formula  symmetry  case  method  remark  result  expt.
ordered AlP₀.₅As₀.₅  Pmn2₁, No. 31  -  HSE06@PBE  -  calculated energy gap 2.06 eV  -
Fe(001)  Fm3̄m, No. 225  9.1 Å slab  WC  doubtful  density of states N(E) averaged over approximately E_F ± 0.2 eV 1.065 states/eV per atom; DOS spin polarization near E_F -5.11 %; largest on-site spin moment 2.531 μ_B  -
ordered Hf₀.₂₅Zr₀.₅Ti₀.₂₅O₂  Pm, No. 6  neutral H interstitial defect, 24-atom supercell  GGA-PBE  -  largest displacement magnitude among host-lattice atoms 0.433 angstrom  -
ordered CdS₀.₅Se₀.₅  R3m, No. 160  neutral Se on the S site, 28-atom supercell  GGA-PBEsol  -  mean radial displacement of the defect's first coordination shell (positive outward) 0.087 angstrom; largest displacement magnitude among host-lattice atoms 0.089 angstrom  -
W₂MoSi₆(110)  Fmmm, No. 69  5.9 Å slab  GGA-PBE  -  work function 4.84 eV  -
ordered Hf₀.₅Ti₀.₅Si₂  Amm2, No. 38  -  GGA-PBEsol  -  formation energy from the elements -0.66 eV atom⁻¹  -
RhCuAl4  I422  neutral Rh vacancy, 24-atom cell, from the pure elements  PW91  doubtful: it includes the strain energy of another functional's geometry  defect formation enthalpy ΔH_f 2.69 eV  -
chalcopyrite AgGaS₂  -  -  GGA-PBE  -  formation energy from the elements -0.51 eV atom⁻¹  formation enthalpy = -302.8 kJ/mol (298 K, EMF)
ordered In₀.₅Al₀.₅As₀.₅P₀.₅(112̄0)  P3m1, No. 156  4.1 Å slab  GGA-PBE  -  valence band maximum below the vacuum level 5.64 eV  -
CrSBr  Pmmn, No. 59  -  SCAN  -  magnetization M 1.00 μB/atom  saturation moment per atom = 0.9167 μB (orthorhombic layered van der Waals, single crystal, in a saturating field, magnetization)
RbScO₂(112̄0)  P6₃/mmc, No. 194  6.6 Å slab  r²SCAN  -  valence band maximum below the vacuum level 3.50 eV  -
orthorhombic GeS  Pnma, No. 62  freestanding sheet, number of layers: 2  rev-vdW-DF2  -  conduction band minimum below the vacuum level 3.69 eV  GeS (Pnma): electron affinity = 4.11 eV (photoemission ionisation energy minus band gap)